With DFT-PBEsol, we obtain for Rb3HCl2 (P-3m1) a static dielectric constant of 6.4.
Calculations on Hg3Se2Te (C222) with DFT-PBEsol yield a shear modulus (Hill average) of 13.91 GPa, a Young's modulus (Hill average) of 38.04 GPa, a Poisson's ratio (Hill average) of 0.367, a longitudinal speed of sound in a polycrystal of 2.877 km/s, a transverse speed of sound in a polycrystal of 1.318 km/s and an elastic Debye temperature of 141.3 K.
With AM05, we obtain for MgCd (P4/mmm) (using the PdCd cell parameters) a resistivity times mean free path, ρλ (along c) of 7.605 10⁻¹⁶ Ω m².
With HISS, we obtain for MgPb2I6 (C2/m) a calculated band gap of 3.36 eV.
Calculations on Mg3RuNi2In3 (P-62m) with MACE-MPA-0 (machine-learned potential) yield a shear modulus (Hill average) of 26.12 GPa, a Young's modulus (Hill average) of 69.78 GPa, an elastic constant C11 of 119.3 GPa, an elastic constant C12 of 57.63 GPa, an elastic constant C13 of 53.48 GPa and an elastic constant C33 of 82.58 GPa.
Calculations on BaSn3O4 (P-62c) with r2SCAN+D3(BJ)-ATM yield a mean electron effective mass of 0.57 m_e.
With optB88-vdW, we obtain for HfTe (P-6m2) a volume of 24.1 Å³/atom.
With RS-DDH, we obtain for RbLi2SeCl (I4mm) a calculated band gap of 4.89 eV.
Calculations on Y4HfZrZn6 (C2/m) with SG4 yield a density of states within about 0.4 eV of the Fermi level of 0.895 states/eV per atom.
With r2SCAN+D4, we obtain for CuInSiS4 (I-4) a volume of 21.4 Å³/atom.
With DFT-r2SCAN, we obtain for La3Ga2 (I4/mmm) (remark: without LO-TO splitting) a highest zone-center phonon frequency of 126 cm-1.
Calculations on Sc2RuPd (Fm-3m) with DFT-r2SCAN yield a phonon-limited resistivity at 300 K of 5.0 μΩ cm.
With mBEEF, we obtain for cesium aluminum molybdate (P-3m1) a formation energy of -2.57 eV/atom.
Calculations on AgPd (I41/amd) with MACE-MPA-0 (machine-learned potential) yield a formation energy of -0.05 eV/atom.
With DFT (LDA), we obtain for InGa3P3As (Amm2) (+1% [001] uniaxial strain, lateral dimensions fixed) a calculated smallest direct gap of 0.633 eV.
With rev-vdW-DF2, we obtain for BiTeCl (P63mc) a lowest optical phonon at the zone centre (negative if imaginary) of 20.26 cm⁻¹, a mean lattice thermal conductivity at 300 K of 2.345 W/(m K), a lattice thermal conductivity across the c axis at 300 K of 3.147 W/(m K), a lattice thermal conductivity along the c axis at 300 K of 0.741 W/(m K) and a mean lattice thermal conductivity at 300 K with a single isotope of each element of 2.357 W/(m K).
With PET-MAD-S 1.6 (machine-learned potential), we obtain for InGaAl2Sb4 (Pmm2) a lowest optical phonon at the zone centre (negative if imaginary) of 43.08 cm⁻¹, a mean lattice thermal conductivity at 300 K of 16.47 W/(m K) and a mean lattice thermal conductivity at 300 K with a single isotope of each element of 16.61 W/(m K).
With PET-OMAD-S (machine-learned potential), we obtain for Sn2Si5Ge (Pm) a longitudinal speed of sound in a polycrystal of 5.357 km/s, a transverse speed of sound in a polycrystal of 2.979 km/s and an elastic Debye temperature of 344.2 K.
With r2SCAN+D3(BJ), we obtain for BaZn3Ga (I4mm) a formation energy of -0.28 eV/atom.
With DFT-HSE06, we obtain for RbCuSe (P63/mmc) a formation energy of -0.81 eV/atom.
Calculations on YAg2Si2 (I4/mmm) with WC yield a volume of 18.0 Å³/atom.
Calculations on KH2N (P21/m) with optB88-vdW yield a calculated band gap of 2.18 eV.
Calculations on Ti6HfAl (P-6m2) with DFT-r2SCAN yield a density of states within about 0.4 eV of the Fermi level of 0.981 states/eV per atom, a highest zone-centre vibration of the computed cell of 283.9 cm⁻¹ and an energy of mixing from Ti3Al and Ti3Hf in the P63/mmc structure of 72.23 meV/atom.
Calculations on Sb4GaP4As (Imm2) with DFT-r2SCAN yield a volume of 26.6 Å³/atom.
Calculations on Hf4PbSiAs6 (I-42m) with DFT (LDA) yield a density of states within about 0.4 eV of the Fermi level of 0.376 states/eV per atom.
With DFT-r2SCAN, we obtain for PdTeSe (P3m1) a lattice constant a of 3.924 Å, a lattice constant c of 5.064 Å, a density of 7.696 g/cm³ and a mean distance to the nearest neighbour of 2.618 Å.
Calculations on Ti2VSi3 (Amm2) with DFT-HSE06 (remark: without LO-TO splitting) yield a highest zone-center phonon frequency of 423 cm-1.
Calculations on SrMn2Sb2 (P-3m1) (+1% biaxial strain in the (0001) plane) with SevenNet-l3i5 (machine-learned potential) (remark: not the ground state) yield a volume of 28.8 Å³/atom.
With SG4, we obtain for BiGaO3 (R-3) a hole mass (harmonic mean over directions) of 1.512 m_e.
Calculations on cuprite (cuprous oxide) with DFT-HSE06 yield a lowest optical phonon at the zone centre (negative if imaginary) of 91.36 cm⁻¹.
With r2SCAN+D3(BJ), we obtain for InGaO3 (Cmc21) (+1.5% axial strain in the [100] direction) a longest distance from Ga to its first shell of neighbours of 1.963 Å and a mean transverse strain of -0.819 %.
With PET-MAD-S 1.6 (machine-learned potential), we obtain for barium hexafluorosilicate (R-3m) (+2% axial strain in the [0001] direction) a volume of 13.2 Å³/atom. In the lab, unstrained BaSiF6 (R-3m) shows a volume of 13.08 Å³/atom (diffraction).